{"compound": "Hf₂ZrTaN₄ (hafnium zirconium tantalum nitride)", "space_group": "I4̄m2", "method": "DFT (r2SCAN)", "calculated band gap [eV]": 0.00}
{"compound": "InGaN₂ (indium gallium nitride)", "space_group": "R3m", "measured": "In0.5Ga0.5N (alloy, wurtzite, P63mc): band gap = 1.75 eV (film, 295 K, optical absorption)", "method": "PBE+D3(BJ)", "calculated band gap [eV]": 0.24}
{"compound": "BeZnS₂ (beryllium zinc sulfide)", "space_group": "P3m1", "system": "+2% [0001] uniaxial strain", "method": "HSE06@PBE", "calculated band gap [eV]": 4.11}
{"compound": "BaFCl", "space_group": "P4/nmm", "system": "with the lattice vectors of SrFCl", "method": "PBE0@PBE", "calculated band gap [eV]": 7.15}
{"compound": "GeC", "space_group": "R3̄m", "system": "ε = +3% along [11̄00], all other strain components zero", "method": "GFN1-xTB (tight binding)", "calculated band gap [eV]": 0.99}
{"compound": "KAgBr₂ (potassium silver bromide)", "space_group": "P4/mmm", "method": "DFT-PBEsol", "calculated band gap [eV]": 0.92}
{"compound": "TaTiC (tantalum titanium carbide)", "space_group": "R3m", "system": "with the lattice vectors of ZrTiC", "method": "LAK", "calculated band gap [eV]": 0.00}
{"compound": "B2 AuZn", "system": "under biaxial strain of +1.6% in the (001) plane, other dimensions fixed", "measured": "unstrained AuZn (CsCl type, Pm-3m): band gap = 0 eV (a metal, no gap)", "method": "DFT-PBEsol", "calculated band gap [eV]": 0.00}
{"compound": "intermetallic CuRh₃", "space_group": "Pm3̄m", "method": "DFT-PBE", "calculated band gap [eV]": 0.00}
{"compound": "InAlN2", "space_group": "R3m", "measured": "Al0.5In0.5N (alloy, wurtzite, P63mc): optical gap = 2.56 eV (film, sputtered on sapphire, degenerate n-type 10^20-10^21 cm-3, Burstein-Moss shifted)", "method": "DFT-PBE", "calculated band gap [eV]": 0.87}
{"compound": "GaBAs2", "space_group": "R3m", "method": "LAK", "calculated band gap [eV]": 0.83}
{"compound": "L21 NbRu₂Al", "method": "DFT (r2SCAN)", "calculated band gap [eV]": 0.00}
{"compound": "zinc-blende GaAs", "system": "at p = 0.5 GPa", "measured": "GaAs (zincblende, F-43m) at ambient pressure: band gap = 1.42 eV (300 K, spectroscopic ellipsometry)", "method": "PBE+D3", "calculated band gap [eV]": 0.38}
{"compound": "HAlO₂", "space_group": "Pmn2₁", "method": "hybrid DFT (HSE06)", "calculated band gap [eV]": 8.02}
{"compound": "RbTlO2", "space_group": "R-3m", "method": "DFT (LDA)", "calculated band gap [eV]": 1.05}
{"compound": "intermetallic RuAgRh₂", "space_group": "P3m1", "method": "revPBE", "calculated band gap [eV]": 0.00}
{"compound": "In₂ScN₃ (indium scandium nitride)", "space_group": "P3̄m1", "method": "DFT-PBEsol", "calculated band gap [eV]": 1.18}
{"compound": "Au2S", "space_group": "Pn-3m", "system": "at 4 GPa", "method": "DFT (r2SCAN)", "remark": "doubtful", "calculated band gap [eV]": 2.23}
{"compound": "Zn₂STe", "space_group": "P3m1", "measured": "ZnS0.5Te0.5 (alloy): band gap = 2.36 eV", "method": "DFT (LDA)", "calculated band gap [eV]": 0.37}
{"compound": "Ca₃BN₃", "space_group": "P4/mmm", "system": "-1.2% isotropic strain within the (001) plane", "method": "DFT-PBEsol", "calculated band gap [eV]": 0.48}
{"compound": "B1 LaP", "system": "at p = 4 GPa", "method": "DFT (LDA)", "calculated band gap [eV]": 0.00}
{"compound": "ZrSiC₂", "space_group": "P3m1", "system": "-3% isotropic strain within the (0001) plane", "method": "DFT-PBEsol", "calculated band gap [eV]": 0.24}
{"compound": "KYS₂ (potassium yttrium sulfide)", "space_group": "R3̄m", "measured": "KYS2 (R-3m): band gap = 4.01 eV (doped, band edge in photoluminescence excitation)", "method": "DFT-PBEsol", "calculated band gap [eV]": 2.17}
{"compound": "rock-salt NaF", "measured": "band gap = 12.0 eV (298 K, approximate value)", "method": "GW (G0W0 from PBE)", "calculated band gap [eV]": 10.56}
{"compound": "α-BeSO₄", "system": "-2.4% isotropic strain within the (001) plane", "method": "HSE06@PBE", "calculated band gap [eV]": 9.10}
{"compound": "KBiS₂ (potassium bismuth sulfide)", "space_group": "R3̄m", "measured": "band gap = 1.55 eV (powder, diffuse reflectance)", "method": "HSE06@PBE", "calculated band gap [eV]": 2.14}
{"compound": "BaMg₂As₂ (barium magnesium arsenide)", "space_group": "P3̄m1", "system": "with the lattice vectors of BaMg₂Sb₂", "method": "PBE0@PBE", "calculated band gap [eV]": 2.06}
{"compound": "In₂AlNAs₂", "space_group": "I4̄m2", "method": "HSE03", "calculated band gap [eV]": 0.00}
{"compound": "Zr2Ni", "space_group": "I4/mcm", "system": "-1.2% uniaxial strain along [100]", "measured": "unstrained Zr2Ni (I4/mcm): band gap = 0 eV (a metal, no gap)", "method": "DFT-PBEsol", "calculated band gap [eV]": 0.00}
{"compound": "B1 BaSe", "system": "at p = 1 GPa", "measured": "BaSe (Fm-3m) at ambient pressure: band gap = 3.6 eV", "method": "DFT-PBE", "calculated band gap [eV]": 1.91}
{"compound": "B3 AlAs", "system": "-1.6% [001] uniaxial strain", "measured": "unstrained AlAs (F-43m): band gap = 2.2 eV (0 K)", "method": "HSE06@PBE", "calculated band gap [eV]": 1.95}
{"compound": "Na₃LiCl₄ (sodium lithium chloride)", "space_group": "Pm3̄m", "method": "hybrid DFT (HSE06)", "calculated band gap [eV]": 6.77}